Calculated properties

With DFT (LDA), we obtain for Al3 As1 B3 N5 (Cm) an average volume per atom of 12.0 Å^3/atom.
Calculations on Ag2 Fe6 Pd1 Pt1 (P4mm) with DFT-r2SCAN yield an average volume per atom of 13.9 Å^3/atom.
Calculations on MoPd (R-3m) with DFT-PBEsol yield an average volume per atom of 14.8 Å^3/atom.
With SevenNet-0 (machine-learned potential), we obtain for Nb1 Pt1 (P2/m) an average volume per atom of 16.7 Å^3/atom.
With HSEsol, we obtain for Cs2CdF4 (I4/mmm) an average volume per atom of 20.5 Å^3/atom.
Calculations on Al1 Co2 Sc2 (Immm) with DFT-PBEsol yield an average volume per atom of 15.4 Å^3/atom.
With DFT-PBEsol, we obtain for cubic Ba2BiTaO6 (Fm-3m) an average volume per atom of 15.7 Å^3/atom.
Calculations on Ge1 Li2 Ra1 Se4 (I-42m) with PET-MAD-S 1.6 (machine-learned potential) yield an average volume per atom of 27.4 Å^3/atom.
Calculations on CoCuAl (F-43m) with DFT-r2SCAN yield an average volume per atom of 13.7 Å^3/atom.
Calculations on Au1 Sn3 Sr1 (I4mm) with PET-OMat-S (machine-learned potential) yield an average volume per atom of 28.6 Å^3/atom.
Calculations on NaPrRuH6 (P4/nmm) with GAM yield an average volume per atom of 11.8 Å^3/atom.
With rMS-RPBEl, we obtain for Ag1 Hf1 Pd1 (I4mm) an average volume per atom of 17.5 Å^3/atom.
With PET-OMAD-S+D3(BJ) (machine-learned potential), we obtain for C<sub>8</sub>H<sub>10</sub>ClN<sub>3</sub>O (P-1) (pressurized to 1 GPa) (remark: doubtful: it relaxed to a cell whose proportions differ from the given one's by over 8%) an average volume per atom of 8.9 Å^3/atom. As measured, C8H10ClN3O (P-1) at ambient pressure has a volume of 10.06 Å³/atom (150 K, diffraction).
Calculations on strontium digallide (P6/mmm) with PBEsol+D3(BJ) yield an average volume per atom of 24.2 Å^3/atom.
With DFT-HSE06, we obtain for Ca1 O9 Pb2 Ti3 (Cmmm) (pressurized to 4.5 GPa) an average volume per atom of 11.6 Å^3/atom.
With DFT-PBEsol, we obtain for Al1 Ga4 In2 P7 (R3m) (pressurized to 1.5 GPa) an average volume per atom of 21.2 Å^3/atom.
With r2SCAN+rVV10, we obtain for niobium tetrafluoride (I4/mmm) an average volume per atom of 12.9 Å^3/atom.
Calculations on Mo4CoGaS8 (F-43m) with DFT-PBEsol yield an average volume per atom of 16.8 Å^3/atom.
Calculations on Mo2 Se8 Zr1 (P-3m1) with DFT (LDA) yield an average volume per atom of 26.2 Å^3/atom.
With DFT-PBEsol, we obtain for Ta1 Ti1 W4 (C2/m) an average volume per atom of 15.9 Å^3/atom.
With DFT-r2SCAN, we obtain for Pb4 S1 Se2 Te1 (Cmmm) an average volume per atom of 30.0 Å^3/atom.
With DFT-PBEsol, we obtain for Y2TiNiSi2 (P-4m2) an average volume per atom of 18.4 Å^3/atom.
Calculations on Fe1 Ni3 (Pmmm) with r2SCAN-L yield an average volume per atom of 10.9 Å^3/atom. Experimentally, Fe1 Ni3 (Pm-3m) has a volume of 11.14 Å³/atom (diffraction).
Calculations on Bi4 S3 (R-3m) with rev-vdW-DF2 yield an average volume per atom of 28.4 Å^3/atom.